- CaIrO3-type Fe2O3, +2.4% (010) biaxial strain: r²SCAN volume 9.9 Å³ per atom; vs lab value: unstrained Fe2O3 (R-3c): volume = 10.06 Å³/atom (diffraction)
- AgPtIn3 (space group P2/m): GGA-PBEsol formation energy -0.23 eV per atom
- AsN9 (space group R-3): HSE06+D3 calculated smallest direct gap 4.632 eV, hole mass (harmonic mean over directions) 2.919 m_e
- Hf2Ni2AlAs (space group I-42d), -1% strain applied along the [001] axis: r2SCAN+rVV10 volume 16.5 Å³ per atom